DFT results

With r2SCAN, we obtain for Cu1 F7 Ga1 Na2 (space group No. 15) a net magnetic moment μ of 0.00 μ_B/atom.

Calculations on La1 O3 Pd1 (space group No. 167) with r2SCAN yield a DOS at EF of 0.30 per eV per atom.

With r2SCAN, we obtain for VAu8 (space group I4/mmm) an electron occupation of the 3d subshell per vanadium atom of 3.8, an occupied V 3d band center relative to the Fermi level of -1.40 eV, an electron occupation of the 5d subshell per gold atom of 9.7 and an occupied Au 5d band center relative to the Fermi level of -4.40 eV.

With r2SCAN, we obtain for La2PdZn3Ga4 (space group P-4m2) an unscreened plasma energy of the conduction electrons of 4.63 eV, an unscreened plasma energy (minimum over polarisation directions) of 4.21 eV, a ħω of the lowest plasmon of 13.18 eV, a plasmonic FOM (−Re ε/Im ε) at 633 nm of 0.27, a solar absorptance of an opaque sample of 38 % and a light transmittance τv of a 10 nm layer of 23 %.

Calculations on Cr1 Fe2 Pt1 (space group No. 123) with r2SCAN yield a DOS at EF of 0.36 per eV per atom.

With r²SCAN+rVV10, we obtain for Br6 Cs1 Hg1 Pa1 (space group No. 163) a mean Cs Bader volume of 42.5 Å³, a mean Hg Bader volume of 45.3 Å³, a mean Pa Bader volume of 18.9 Å³ and a mean Br Bader volume of 39.1 Å³.

Calculations on WCo2B4 (space group Immm) with r2SCAN yield an ε′(633 nm) of 2.0 and a dielectric loss factor ε″ at 633 nm wavelength of 27.

Calculations on K2 Na1 Pa1 Te4 (space group No. 10) with r²SCAN+rVV10 yield an electron effective mass along b of 3.4 m_0.

Calculations on Ge1 Rb2 Te4 U1 (space group No. 10) with r²SCAN+rVV10 yield an electron occupation of the 4p subshell per rubidium atom of 6.0, a Rb 4p-band center vs. VBM (occupied states) of -11.66 eV, an electron occupation of the 6d subshell per uranium atom of 2.4, an electron occupation of the 5f subshell per uranium atom of 2.9, a U 5f-band center vs. VBM (occupied states) of -0.78 eV and an electron occupation of the 4s subshell per germanium atom of 1.9.

Calculations on Fe1 Gd1 Si1 (space group No. 129) with r2SCAN yield a log-log slope of magnetic moment versus volume of 0.26 and a bulk modulus of 86.4 GPa.

Calculations on Ba2 Mg1 Sr1 (space group No. 99) with r2SCAN yield a formation energy per atom of -0.02 eV per atom.

With r2SCAN, we obtain for Ag3 Cu1 La4 (space group No. 123) a C11 of 74.1 GPa, a C12 of 43.2 GPa, a C13 of 45.3 GPa, a C33 of 74.0 GPa, a C44 of 22.1 GPa and a C66 of 21.4 GPa.

With r2SCAN, we obtain for Ga2 Ge1 Ni5 (space group No. 139) a worst-axis resistivity scaling figure of merit ρ0 × λ of 13.9 ×10⁻¹⁶ Ω m².

With r2SCAN, we obtain for Ca1 Rh4 Y3 (space group No. 123) an ε′(633 nm) of -5.5 and a dielectric loss factor ε″ at 633 nm wavelength of 9.1.

Calculations on 119Sn Mössbauer spectroscopy of Cr1 Se4 Sn1 Zn1 (space group No. 74) with r2SCAN yield a Sn isomer shift δ (vs. CaSnO3 or SnO2) of 2.39 mm/s, a Mössbauer quadrupole splitting of tin of 0.14 mm/s, an EFG tensor eigenvalue Vzz for Sn of -1.74 ×10²¹ V/m² and a tin electric field gradient (EFG) asymmetry parameter of 0.10.

With r2SCAN, we obtain for Ge3 Pd1 Y3 (space group No. 12) an average interband ε₂ between 800 and 2500 nm of 27.

Calculations on P1 Sr1 (space group No. 189) with r²SCAN+rVV10 yield an atomic volume of 28.1 A^3/atom. In experiments on P1 Sr1 (P-62m), the volume is 28.14 Å³/atom (diffraction).

Calculations on BaPd2SnSb (space group P4/nmm) with r2SCAN yield a worst-axis resistivity scaling figure of merit ρ0 × λ of 56.0 ×10⁻¹⁶ Ω m².

With r2SCAN, we obtain for HfZrSi2 (space group P21/m) an unscreened plasma energy of the conduction electrons of 2.93 eV, a ħω of the lowest plasmon of 18.47 eV, a solar absorptance of an opaque sample of 45 %, a light transmittance τv of a 10 nm layer of 27 %, a width of the hyperbolic region of 0.00 eV and an average interband ε₂ between 800 and 2500 nm of 40.

With r2SCAN, we obtain for LaMg2Zn2Ga2 (space group R-3m) an electron occupation of the 4s subshell per gallium atom of 1.4, an occupied Ga 4s band center relative to the Fermi level of -6.71 eV, an electron occupation of the 4p subshell per gallium atom of 3.4 and an occupied Ga 4p band center relative to the Fermi level of -2.40 eV.

Calculations on Fe3 Ir1 Ta2 (space group No. 194) with r2SCAN yield a bulk modulus B0 of 210 GPa.

With r²SCAN+U, we obtain for Ba2V2F11 (space group P32) an atomic volume of 17.8 A^3/atom.

With r2SCAN, we obtain for Al1 Ir1 Ti1 (space group No. 189) a distance between the nearest iridium and aluminum atoms of 2.54 angstrom and a distance between the nearest titanium and iridium atoms of 2.70 angstrom.

With r²SCAN+rVV10, we obtain for HgCdCl4 (space group C2/m) a hole DOS effective mass of 4.2 m_0, a Nv at room temperature of 2.2e+20 cm^-3 and an energy separation ΔE to the next valence band of 0.01 eV.